DFT results

According to HSE, Bi2SeS2 [Pnma] has a calculated bandgap energy of 1.63 eV.
At the r2SCAN+rVV10 level, plumboselite (Pb3O2(SeO3)) shows a calculated bandgap energy of 2.64 eV.
At the DD-RSH-CAM with spin-orbit coupling level, cesium strontium iodide [Cmcm] shows a calculated bandgap energy of 5.79 eV.
According to HSE, SrCa2Cl6 [C2/c] has a calculated bandgap energy of 6.43 eV.
At the HSE level, Ba5(S3)(HF2)2F6 [P1] shows a calculated bandgap energy of 2.89 eV.
According to HSE, strontium aluminate [Pc] has a calculated bandgap energy of 5.64 eV. As measured, SrAl2O4 (P21) has an optical gap of 6.5 eV (onset of fundamental absorption in VUV spectra).
At the HSE level, Cs3KZnSe3 [P31c] shows a calculated bandgap energy of 2.97 eV.
According to HSE, LaHBr2 [P63/mmc] has a calculated bandgap energy of 4.90 eV.
At the r2SCANh level, B4 magnesium sulfide shows a calculated bandgap energy of 4.73 eV.
At the r²SCAN level, hafnium titanate [P21] shows a calculated bandgap energy of 3.10 eV. In the lab, HfTiO4 (orthorhombic, Pbcn) shows an optical gap of 3.42 eV (film, annealed, indirect allowed transition, XPS Hf:Ti 0.38:0.62, optical absorption).
At the HSE level, PbThOS2 [P4/nmm] shows a calculated bandgap energy of 1.71 eV.
At the r2SCAN+rVV10 level, Li2CoBr4 [Cmmm] shows a calculated bandgap energy of 1.40 eV.
According to GGA-PBE, CeIr4B4 [P42/n] has a calculated bandgap energy of 0.00 eV.
At the HSE level, calcium chromate [I41/amd] shows a calculated bandgap energy of 3.84 eV.
At the r2SCAN+rVV10 level, Rb9Cr2P4H5 [C2/m] shows a calculated bandgap energy of 0.44 eV.
At the HSE level, CuRhTeSe3 [P-1] shows a calculated bandgap energy of 0.00 eV.
According to r2SCANh, RbAuO2 [Cmcm] has a calculated bandgap energy of 2.92 eV.
According to HSE, TlSnTe2 [I-42m] has a calculated bandgap energy of 0.18 eV.
At the HSE level, titanium nitride fluoride [Pmmn] shows a calculated bandgap energy of 1.71 eV.
According to GGA-PBE, Li3UN3 [P-31m] has a calculated bandgap energy of 1.22 eV.
According to HSEsol, Y4OsBrCl3 [P-1] has a calculated bandgap energy of 1.20 eV.
At the HSE level, K2SiO3 [Cmcm] shows a calculated bandgap energy of 5.47 eV.
At the HSE level, AgGaSiSe4 [Pc] shows a calculated bandgap energy of 2.77 eV. Measurements on AgGaSiSe4 (orthorhombic) find a band gap of 2.63 eV.
At the HSE level, BiGe3Te2 [R-3m] shows a calculated bandgap energy of 0.00 eV.
According to HSE, CsAsTeO6 [P312] has a calculated bandgap energy of 4.86 eV.
According to HSE, CsTaB2O6 [Amm2] has a calculated bandgap energy of 4.83 eV.
According to HSE, Na2BaSb2 [I4/mmm] has a calculated bandgap energy of 0.00 eV.
At the HSEsol level, K2MgSiS4 [I-42m] shows a calculated bandgap energy of 4.77 eV.
According to HSE, CsKSe [P-62m] has a calculated bandgap energy of 2.67 eV.
According to HSE, Zr2Pt2AlSb [Pmn21] has a calculated bandgap energy of 1.28 eV.
At the HSE level, baddeleyite-type niobium oxynitride [P21/c] shows a calculated bandgap energy of 2.81 eV. Experiment gives NbON (P21/c) a band gap of 2.1 eV (film).
At the HSE level, Rb2MnClF4 [P4/mmm] shows a calculated bandgap energy of 4.02 eV.